crystal  space group  system  theory  remark  result  measured
PrAcAl2O6  #155  -  r2SCAN  -  volume 11.1 Å³/atom  -
La2Se3  Pnma  -  HSE06  -  theoretical band gap 1.32 eV  La2Se3 (I-43d): band gap = 2.3 eV
Ti3Re2AlB4(10-18) surface  #194  -  r2SCAN  -  work function 4.35 eV  -
scrutinyite (lead dioxide)  -  -  HSE06  -  theoretical band gap 0.29 eV  PbO2 (β, P42/mnm): optical gap = 1.7 eV
InSn4Te2  R3m  -  r2SCAN  -  net moment 0.00 μB/atom  -
alpha-diplatinum silicide(213) surface  -  -  r2SCAN+rVV10  -  work function 5.22 eV  Pt2Si (I4/mmm): work function = 5.6 eV (approximate mid-value of reported values)
Ba2BiRuO6  #194  -  r2SCAN  -  largest atomic moment 1.40 μB; magnetisation 0.00 T; lead of parallel spins over the best other order -60 meV per magnetic atom  -
YHgInS4  #74  -  r2SCAN  -  energy of formation -1.18 eV/atom  -
Zn7Ge(SH)8Cl8  #1  -  r2SCAN  -  energy of formation -0.76 eV/atom  -
Ag2Nb3AsS6  Amm2  (100) surface  r2SCAN  on the Ag2As side of (100), nearest to Ag and As  barrier to splitting gaseous H2 in r2SCAN 0.99 eV; energy of H2's fragments side by side in r2SCAN 0.45 eV; transition-state energy for splitting H2 in r2SCAN 0.99 eV  -
CaMgPO3N  Pnma  -  an estimate of Ce³⁺'s light (PBEsol ΔSCF and a learned potential's force constants)  -  estimated Stokes shift of Ce³⁺ 0.23 eV; estimated width of each of Ce³⁺'s two emission bands at 300 K 204 meV  -
PdAu2(0001) surface  #164  -  r2SCAN  -  surface energy 0.90 J/m2  -